First-principles data

[r2SCAN+D3(BJ)] C7H8S (P21): V/N = 10.2 Å³/atom
[MACE-MPA-0 (machine-learned potential)] USbSe (P4/nmm): V/N = 24.9 Å³/atom; vs measured: volume 25.20 Å³/atom (diffraction)
[HSE06 hybrid DFT] BaNbP2 (R-3m): V/N = 22.1 Å³/atom
[PET-OMat-S (machine-learned potential)] ordered Hg0.75Zn0.25S (Amm2), Ima2 ordered phase: V/N = 25.1 Å³/atom
[r2SCAN meta-GGA] CrW3C2N2 (P-6m2): V/N = 9.9 Å³/atom
[r2SCAN-L] MgCr5S8 (F-43m): V/N = 18.4 Å³/atom
[r2SCAN meta-GGA] Na4HgP2 (R-3m), -0.75% axial strain in the [0001] direction: V/N = 25.8 Å³/atom; vs measured: unstrained Na4HgP2 (R-3m): volume 26.32 Å³/atom (diffraction)
[DFT (PBEsol)] Hf3Zr3GaBi2 (P-62m), +4.5% biaxial strain in the (11-20) plane: V/N = 22.9 Å³/atom
[r2SCAN meta-GGA] Ag2CuIn4 (C2/m): V/N = 21.2 Å³/atom
[DFT (PBEsol)] NiCrF5 (C2/c): V/N = 12.1 Å³/atom
[r2SCAN meta-GGA] KBe2BO3F2 (R-3c): V/N = 11.6 Å³/atom; vs measured: volume 11.77 Å³/atom (298 K, diffraction)
[DFT (PBEsol)] MgMo5Te8 (F-43m): V/N = 26.0 Å³/atom
[r2SCAN meta-GGA] Ta2Co2AlAs (Pmn21): V/N = 15.3 Å³/atom
[EAM (force field)] AgCu8 (R-3): V/N = 12.6 Å³/atom
[PET-OMat-S (machine-learned potential)] LaCoIn5 (P4/mmm): V/N = 24.0 Å³/atom
[DFT-LDA] ordered TiMnNiGa0.5Al0.5 (P-4m2): V/N = 11.8 Å³/atom